Calculated properties

With CHGNet 0.3.0 (machine-learned potential), we obtain for zinc blende germanium carbide a V/N of 12.2 Å³ per atom.

With r²SCAN+rVV10, we obtain for stannite copper cadmium tin sulfide (space group I4̄2m, tetragonal) a V/N of 20.9 Å³ per atom.

With GGA-PBEsol, we obtain for orthorhombic ordered Zr₀.₅Ti₀.₅Si₂ (space group Amm2, orthorhombic) a V/N of 15.1 Å³ per atom.

With RPBE, we obtain for cubic ordered Mg₀.₂₅Zn₀.₇₅O (space group Pm3̄m, cubic) a V/N of 10.4 Å³ per atom.

Calculations on NaLiGa2Te4 (space group I-4) with GGA-PBEsol yield a V/N of 31.7 Å³ per atom.

Calculations on cubic Co₃RuSi₈ (space group Pm3̄m, cubic) with DFT-LDA yield a V/N of 12.8 Å³ per atom.

With MACE-MPA-0 (machine-learned potential), we obtain for monoclinic Co₁₀Ag₃Pd (space group Pm, monoclinic) a V/N of 13.0 Å³ per atom.

With DFT-LDA, we obtain for wurtzite aluminum phosphide (space group P6₃mc, hexagonal) a V/N of 20.1 Å³ per atom.

Experimentally, LiAg (Pm-3m) has a volume of 15.90 Å³/atom (diffraction). With DFT-LDA, we obtain for tetragonal LiAg (space group P4/mmm, tetragonal) a V/N of 14.2 Å³ per atom.

With MACE-MPA-0 (machine-learned potential), we obtain for monoclinic Ga₃Al₄PAs₆ (space group Cm, monoclinic) a V/N of 23.1 Å³ per atom.

Experimentally, Te (P3221) has a volume of 33.77 Å³/atom (diffraction). Calculations on cubic tellurium (Te) (space group Pm3̄m, cubic) with GGA-PBEsol yield a V/N of 31.3 Å³ per atom.

Calculations on trigonal GeSiCSn (space group P3m1, trigonal) with GGA-PBEsol yield a V/N of 18.3 Å³ per atom.

Calculations on tetragonal NaAgSc₂Te₃Se (space group P4/mmm, tetragonal) with DFT-LDA yield a V/N of 23.8 Å³ per atom.

With PET-OMat-S+D3(BJ) (machine-learned potential), we obtain for tetragonal In₂GaSb₃ (space group I4̄m2, tetragonal) a V/N of 32.9 Å³ per atom.

Measurements on GeTe (Fm-3m) find a volume of 27.27 Å³/atom (diffraction). Calculations on α-germanium telluride (space group R3m, rhombohedral) with PET-OMAD-S (machine-learned potential) yield a V/N of 26.1 Å³ per atom.

With PET-OMAD-S (machine-learned potential), we obtain for SnGe2N4 (space group P21/m) a V/N of 13.7 Å³ per atom.